Calculated properties

beta-CuBr (P63mc) / PBE+D3(BJ) / density 5.281 g/cm3 / nearest-neighbor distance averaged over all atoms 2.438 Å / lattice parameter along the a axis 3.977 Å / unit cell dimension c 6.586 Å / minimum Cu–neighbor distance d$_{min}$ 2.438 Å [observed: a = 4.06, c = 6.66 Å (wurtzite, listed as 300 K, but phase stable only at 658-743 K); CuBr (γ, F-43m): density 5.26 g/cm³ (X-ray density)]
δ′-LiAl$_{3}$ (Pm-3m, No. 221), shear strain of +4.5% between the [001] and [110] directions / DFT-PBE / density of states within about 0.2 eV of the Fermi energy 0.321 states/eV per atom / avg. Fermi velocity v$_{F}$ 11.64 10⁵ m/s / E$_{strain}$ 4.071 meV per atom / tangential stress 1.933 GPa
SnSb$_{7}$ (R3m, No. 160) / DFT-PBE / density of states within about 0.2 eV of the Fermi energy 0.332 states/eV per atom
magnesium zirconate (I4/mcm, No. 140) / DFT-PBE / volume 12.7 Å³ per atom
FeCo$_{3}$PtNi$_{3}$ (P-4m2, No. 115), [001] axis strained uniaxially by -0.8% / DFT-PBE / density of states within about 0.2 eV of the Fermi energy 0.975 states/eV per atom / electron spin polarization in an energy window around E$_{F}$ -61.44 % / max. atomic spin moment m$_{s}$ 2.679 Bohr magnetons
Pt$_{3}$Hg (Pm-3m, No. 221) / DFT (LDA) (remark: without LO-TO splitting) / ω$_{max}$(Γ) 186 1/cm
Al4As3Sb (Cm), -0.5% biaxial strain in the (010) plane / DFT-PBE / maximum distance from As to its first-shell neighbors 2.517 Å / lattice strain Δd/d$_{0}$ of the (010) planes 0.299 %
LaCu$_{2}$In (Fm-3m, No. 225), [111] axis strained uniaxially by -4.5% / DFT-PBEsol / density of states within about 0.2 eV of the Fermi energy 0.385 states/eV per atom / avg. Fermi velocity v$_{F}$ 5.065 10⁵ m/s / E$_{strain}$ 11.19 meV per atom / applied uniaxial stress (σ > 0 for tension) -4.685 GPa
In$_{2}$GaAlSe$_{6}$ (Cm, No. 8) / SevenNet-0 (machine-learned potential) / bulk modulus B$_{0}$ 43 GPa
CdPt$_{2}$ (Fd-3m, No. 227) / DFT-PBE / volume 18.1 Å³ per atom
HfVO$_{4}$ (R-3m, No. 166) / DFT-PBEsol / ΔE$_{f}$ -2.81 eV/atom
PbRuO$_{3}$ (I4/mcm, No. 140) / DFT-PBEsol / ΔE$_{f}$ -1.03 eV/atom
Hg-1223 (HgBa$_{2}$Ca$_{2}$Cu$_{3}$O$_{8}$), +1% (001) biaxial strain, out-of-plane dimension fixed / DFT-PBE / nearest-neighbor distance averaged over all atoms 2.148 Å / minimum first-shell distance around Hg 2.014 Å / maximum distance from Hg to its first-shell neighbors 2.014 Å
Ga$_{4}$Al$_{2}$N$_{5}$As (P3m1, No. 156) / SevenNet-0 (machine-learned potential) / lowest ω$_{opt}$(Γ) (< 0 if imaginary) 45.44 1/cm
GeSi2N4 (Imma) / DFT-PBE / lattice parameter along the a axis 5.623 Å / b-axis lattice constant 5.642 Å / unit cell dimension c 7.966 Å / density 4.858 g/cm3 / nearest-neighbor distance averaged over all atoms 1.838 Å / minimum first-shell distance around N 1.787 Å
In3Ga2AlAs6 (P-4m2) / PET-OMAD-S+D3(BJ) (machine-learned potential) (remark: without LO-TO splitting) / ω$_{max}$(Γ) 363 1/cm
CoGe2 (Cmce), +0.5% uniaxial strain along [010] / DFT-PBEsol / density of states within about 0.4 eV of the Fermi energy 0.409 states/eV per atom / E$_{strain}$ 0.197 meV per atom / applied uniaxial stress (σ > 0 for tension) 1.026 GPa
silver metaphosphate (R3m, No. 160) / DFT (LDA) / volume 12.4 Å³ per atom [observed: AgPO3 (P21/c): volume 13.11 Å³/atom (diffraction)]
Sr$_{3}$Hf$_{2}$ZrO$_{9}$ (P4/mmm, No. 123) / HSE06@PBE / computed VBM–CBM gap 5.39 eV
K$_{3}$Na$_{2}$Br$_{5}$ (I4/mmm, No. 139) / DFT-PBE / volume 34.0 Å³ per atom
Cu3Ag3Sn2 (P4mm), at 10 GPa / r²SCAN+D3(BJ) / density of states within about 0.2 eV of the Fermi energy 0.268 states/eV per atom
Mg2PBr, sheet / LAK / lowest ω$_{opt}$(Γ) (< 0 if imaginary) 58.76 1/cm
TiNbCo$_{4}$ (F-43m, No. 216) / revPBE (remark: doubtful: the cell isn't fully relaxed) / density of states within about 0.2 eV of the Fermi energy 1.441 states/eV per atom / electron spin polarization in an energy window around E$_{F}$ -20.58 % / max. atomic spin moment m$_{s}$ 0.501 Bohr magnetons
ScAlN2 (R-3m) / GW (G0W0@PBE) / computed VBM–CBM gap 1.96 eV